Simulation summary

PET-OMat-S (machine-learned potential) gives GaBPAs (Pmm2, orthorhombic) a Hill shear modulus of 64.53 GPa, an aggregate Young's modulus Y (VRH) of 158.9 GPa, a ν (Hill average) of 0.231, an empirically predicted hardness HV of 9.744 GPa, a polycrystalline P-wave velocity of 6.394 km/s and a speed of sound (shear waves, polycrystal) of 3.782 km/s.

HSE06 gives TaNbVWTe8 (Cm) (+4.5% biaxial strain in the (100) plane) a theoretical Eg of 0.00 eV.

optPBE-vdW predicts that Pd3AuZn (C2/c, monoclinic) (remark: doubtful: it includes the strain energy of another functional's geometry) has an E_form of -0.26 eV atom⁻¹.

mBEEF predicts that Sn3SeTe2 (I4/mmm, tetragonal) has an E_form of -0.24 eV atom⁻¹.

DD-r2SCANH gives C11H17NO3 (P1, triclinic) a theoretical minimum direct band gap of 7.753 eV.

r²SCAN predicts that Ta5W4Mo (P4/mmm, tetragonal) (-3% uniaxial strain parallel to [110]) has a mean atomic volume of 16.6 Å³/atom.

r²SCAN predicts that Pt4NiCu5 (P4/mmm, tetragonal) ((001) in-plane biaxial strain of +1%) has a mean atomic volume of 13.0 Å³/atom.

r²SCAN gives lithium barium orthosilicate (Li2BaSiO4) (I-42m, tetragonal) ((100) in-plane biaxial strain of +1%) (remark: doubtful) a directionally averaged hole effective mass (harmonic mean) of 1.271 m₀.

r²SCAN predicts that Hf2CdC (Cmcm) has a mean atomic volume of 17.0 Å³/atom.

MS-B86bl gives Fe4IrGa5 (P4/mmm) (remark: doubtful: it includes the strain energy of another functional's geometry) an E_form of -0.13 eV atom⁻¹.

PBEsol gives TaPt4Al5 (P4/mmm, tetragonal) an E_form of -0.80 eV atom⁻¹.

PBEsol predicts that ScRuZn5 (P4/mmm, tetragonal) (remark: without LO-TO splitting) has a top zone-centre optical mode of 272 cm-1.

PET-MAD-S 1.6 (machine-learned potential) gives Sc2GeSe (Cmcm, orthorhombic) an E_form of -1.39 eV atom⁻¹.

HSE06 predicts that MnB2GeO6 (R-3, rhombohedral) (magnetic moments reversed on every other (10-11) plane) has a mean atomic volume of 9.2 Å³/atom.

WC predicts that AgInGeS4 (I-4, tetragonal) has a theoretical Eg of 1.50 eV.

mBEEF gives Ag3BiO4 (Amm2, orthorhombic) a mean density of states in a window of roughly ±0.4 eV centred on EF of 0.494 states/eV per atom.

r²SCAN gives andalusite (Al2SiO5) (applied [100]–[001] shear of +1.8%) a mean NN distance of 1.700 Å, a minimum distance from Si to its nearest neighbors of 1.620 Å and a maximum first-shell Si–neighbour separation r_max of 1.644 Å.

As measured, Ag3PS4 (Pmn21) has a band gap of 2.43 eV (powder, diffuse reflectance). GLLB-SC gives silver thiophosphate (Ag3PS4) (Pmn2_1, orthorhombic) a theoretical Eg of 2.33 eV.

r²SCAN predicts that VPd7 (Fm-3m) has a mean density of states in a window of roughly ±0.2 eV centred on EF of 1.253 states/eV per atom, a spin polarization near EF of 43.62 %, a Hill shear modulus of 62.33 GPa, an aggregate Young's modulus Y (VRH) of 167.7 GPa, a c11 of 227.8 GPa and a c12 of 156.4 GPa.

LDA gives β-cesium lead bromide (under uniaxial strain of -3% in the [001] direction, other dimensions fixed) (remark: doubtful: the result may have an error that comes from the set-up or the analysis) an average electron effective mass of 0.25 m₀.

PBEsol gives Mg4Be3S6Se (R3m, rhombohedral) an E_form of -1.15 eV atom⁻¹.

PBEsol gives Fe4Pt3Ni (Pmmm) a mean density of states in a window of roughly ±0.2 eV centred on EF of 0.686 states/eV per atom, a spin polarization near EF of -30.14 %, a Hill shear modulus of 105.1 GPa, an aggregate Young's modulus Y (VRH) of 273.0 GPa, a maximum atom-resolved spin moment of 2.882 Bohr magnetons and a ν (Hill average) of 0.299.

PBEsol predicts that VMo2NbS8 (P2/m, monoclinic) has a mean atomic volume of 16.6 Å³/atom.

SG4 predicts that PdNi2BiIn6 (Pm, monoclinic) has a mean density of states in a window of roughly ±0.2 eV centred on EF of 0.430 states/eV per atom.